Computed values

We ran PET-OMat-S (machine-learned potential) on HfTi2NiSi4 [Pm, monoclinic] (P = 5 GPa) and found that its mean atomic volume is 14.6 Å³/atom. When RhNiAl2 [P4/mmm, tetragonal] is calculated with MACE-MPA-0 (machine-learned potential), the shear modulus (VRH average) is 86.66 GPa, the Hill-averaged Young's modulus is 224.4 GPa, the second-order elastic constant C11 is 263.8 GPa, the second-order elastic constant C12 is 142.8 GPa, the second-order elastic constant C13 is 140.0 GPa and the second-order elastic constant C33 is 265.0 GPa. When NbSbO5 [Cc, monoclinic] ((001)-plane biaxial strain: -2.4%) is calculated with DFT-PBE, the calculated minimum direct band gap is 2.259 eV. When Mg10GeBi [C2, monoclinic] ((001)-plane biaxial strain: +2.4%) is calculated with DFT-PBE, the lattice parameter along the a axis is 11.26 angstrom, the b-axis lattice constant is 5.620 angstrom, the length of lattice vector c is 9.435 angstrom, the density ρ is 3.100 g/cm3, the mean nearest-neighbour distance is 3.059 angstrom and the shortest Bi–neighbor distance in the first coordination shell is 3.204 angstrom. We ran DFT-PBEsol on HfVTiN3 [P3m1] (on the lattice of HfZrTiN3) and found that its mean nearest-neighbour distance is 2.195 angstrom and its average distance from the V site to its 6 nearest neighbors is 2.184 angstrom. We ran DFT-PBE on NbMoN2 [P-6m2, hexagonal] ((0001)-plane biaxial strain: -2%) and found that its mean atomic volume is 10.2 Å³/atom. We ran MACE-MPA-0 (machine-learned potential) on Ti2HgCd [Fm-3m] and found that its second-order elastic constant C11 is 93.20 GPa, its second-order elastic constant C12 is 97.58 GPa and its second-order elastic constant C44 is 75.00 GPa. When NiIn3 [P63/mmc] is calculated with WC (remark: doubtful), the DOS within ~0.2 eV of E_F is 0.452 states/eV per atom. When CaTiO2S [P4/mmm] is calculated with MS2, the harmonic mean of the directional hole effective masses is 1.441 m0. When KIn2CSb [P4mm, tetragonal] (ε_biax = +3% in the (001) plane, all other strains zero) is calculated with DFT-PBE, the DOS within ~0.2 eV of E_F is 0.370 states/eV per atom and the mean in-plane stress (negative in compression) is 2.338 GPa. We ran DFT (r2SCAN) on a two-dimensional crystal of ordered Sn0.5Ge0.5Bi2Te4 (remark: doubtful) and found that its electron affinity χ is 4.99 eV. We ran DFT-PBE on InLiO [P4/mmm, tetragonal] (remark: doubtful: it includes the strain energy of another functional's geometry) and found that its ΔH_f is -1.10 eV per atom. When ordered Ta0.5Nb0.5C [P-6m2, hexagonal] (P = 3 GPa) is calculated with r²SCAN+rVV10, the D(E_F) is 0.340 states/eV per atom and the average electron speed at the Fermi level is 5.681 10⁵ m/s. We ran DFT-PBE on PtNiGe2 [P21/m, monoclinic] ((001)-plane biaxial strain: +0.5%) and found that its DOS within ~0.2 eV of E_F is 0.376 states/eV per atom, its E_strained − E_unstrained is 0.441 meV atom⁻¹ and its mean in-plane stress (negative in compression) is 1.012 GPa. We ran GW (G0W0 from PBE) on ordered Zr0.5Ti0.5O2 [P-4m2, tetragonal] (P = 8 GPa) and found that its calculated bandgap is 3.94 eV. As measured, Zr0.5Ti0.5O2 (alloy, Pbcn) at ambient pressure has a band gap of 3.65 eV (diffuse reflectance at room temperature). When tetragonal BaTiO3 [P4mm] (+1% uniaxial strain along [100]) is calculated with rigid-ion Morse (force field) (remark: doubtful), the lowest q = 0 optical phonon frequency ν_opt (minus sign if imaginary) is 190.5 cm⁻¹. We ran DFT-PBEsol on TiNbGe2Si2 [F222, orthorhombic] (uniaxially strained by +2% along [010], zero transverse strain) and found that its DOS within ~0.2 eV of E_F is 0.294 states/eV per atom, its E_strained − E_unstrained is 5.370 meV atom⁻¹ and its uniaxial stress σ (positive in tension) is 5.570 GPa. We ran DFT-PBEsol on polar orthorhombic zirconia and found that its bulk modulus B is 209 GPa. Measurements on ZrO2 (P21/c) find a bulk modulus of 159 GPa (powder, 298 K, synchrotron X-ray diffraction under hydrostatic pressure). We ran Tersoff (force field) on silica (SiO2) [Imma, orthorhombic] ((100)-plane biaxial strain: +0.8%) and found that its lowest q = 0 optical phonon frequency ν_opt (minus sign if imaginary) is -186.1 cm⁻¹. We ran DFT (LDA) on rocksalt indium nitride (uniaxial strain ε = -0.75% along [001]) and found that its E_strained − E_unstrained is 0.516 meV atom⁻¹ and its uniaxial stress σ (positive in tension) is -1.749 GPa. We ran DFT-PBEsol on ScGaAl2O6 [R3, rhombohedral] and found that its electron band mass is 0.45 m0. When Cd2ZnTe3 [Imm2, orthorhombic] (uniaxial strain ε = -0.75% along [001]) is calculated with DFT-PBEsol (remark: without LO-TO splitting), the highest optical phonon frequency at Γ is 177 cm⁻¹. We ran DFT (r2SCAN) on a two-dimensional crystal of ZnSn2O3 and found that its ΔH_f is -1.26 eV per atom. When YSc2N3 [Immm, orthorhombic] is calculated with rev-vdW-DF2, the mean atomic volume is 12.5 Å³/atom.